Calculated properties

cubic ZrC by DFT-PBEsol -> volume per atom 12.7 A^3/atom [measured: volume = 12.98 Å³/atom (298 K, diffraction)]
GaSb in I-4m2 by DFT-PBE -> volume per atom 24.1 A^3/atom
MnTaO4 in C2/m by DFT-PBEsol -> volume per atom 12.6 A^3/atom
antifluorite Li2Te by DFT-PBEsol -> volume per atom 22.5 A^3/atom [measured: volume = 22.93 Å³/atom (diffraction)]
NaTlGeF6 in F-43m by PET-MAD-S 1.6 (machine-learned potential) -> volume per atom 15.7 A^3/atom
Si4Ge3C in P-43m by MACE-MPA-0 (machine-learned potential) -> volume per atom 18.3 A^3/atom
RuCuBC in Amm2 by MACE-MPA-0 (machine-learned potential) -> volume per atom 9.2 A^3/atom
Pb3C2Ge in C222_1 by PET-OMat-S (machine-learned potential) -> volume per atom 23.4 A^3/atom
SnPb4Se5 in R-3m by DFT-PBEsol -> volume per atom 27.9 A^3/atom
ordered Ta0.5Nb0.5Se4 in P422 by DFT-PBE -> volume per atom 23.3 A^3/atom
W3NbTa in I4mm by MACE-MPA-0 (machine-learned potential) -> volume per atom 16.8 A^3/atom
scheelite WCaO4 by PET-OMat-S (machine-learned potential) -> volume per atom 13.6 A^3/atom [measured: volume = 13.03 Å³/atom (diffraction)]
ordered SnS0.5Se1.5 in Cm by r2SCAN+D3(BJ) -> volume per atom 25.5 A^3/atom
ZnMg5 in P-62m by PET-OMat-S (machine-learned potential) -> volume per atom 21.0 A^3/atom
Pt3Pd in Pm-3m by SevenNet-0 (machine-learned potential) -> volume per atom 15.6 A^3/atom
BiSbP2O10 in P-1 by DFT-PBEsol -> volume per atom 13.5 A^3/atom